Ba3MgNb2O9 (P-3m1): calculated and measured properties

Static dielectric constant: measured: 32 (complex perovskite, ceramic, microwave frequency); 31 (ceramic, at microwave frequency); 33 (hexagonal perovskite, ceramic, at 1 kHz) | calculated: HSE 41.8; PBE0 41.4; GGA-PBE 54.5; r²SCANh 37.4; HSE06+D3 32.6; BLYP 74.6; revPBE 79.3; r²SCAN 39.1; DFT-LDA 35.4; B3LYP 53.3; revPBE+D3 43.5; r²SCAN+D3 35.8; GGA-PBEsol 41; r²SCAN+D4 37.3
Lattice constant c: measured: 7.089 Å (hexagonal perovskite, ceramic, 298 K); 7.088 Å (1:2 ordered hexagonal perovskite) | calculated: DFT-LDA 6.992 Å; HSEsol 7.024 Å; revPBE 7.199 Å; r²SCANh 7.084 Å; B3LYP 7.156 Å; revPBE+D3 7.099 Å; HSE 7.083 Å; PBE0 7.082 Å; r²SCAN+D4 7.085 Å; RPBE 7.218 Å; GGA-PBE 7.147 Å; r²SCAN 7.096 Å; GGA-PBEsol 7.059 Å; BLYP 7.227 Å
Volume: measured: 13.65 Å³/atom (diffraction); 13.64 Å³/atom (diffraction) | calculated: GGA-PBEsol 13.52 Å³/atom; revPBE 14.31 Å³/atom; PBE+D3 13.69 Å³/atom; r²SCANh 13.63 Å³/atom; r²SCAN+rVV10 13.58 Å³/atom; PBE0 13.61 Å³/atom; revPBE+D3 13.71 Å³/atom; r²SCAN 13.72 Å³/atom; HSE 13.61 Å³/atom; DFT-LDA 13.1 Å³/atom; SevenNet-l3i5 (machine-learned potential) 14.27 Å³/atom; optB86b-vdW 13.66 Å³/atom; GGA-PBE 14 Å³/atom; r²SCAN+D3 13.58 Å³/atom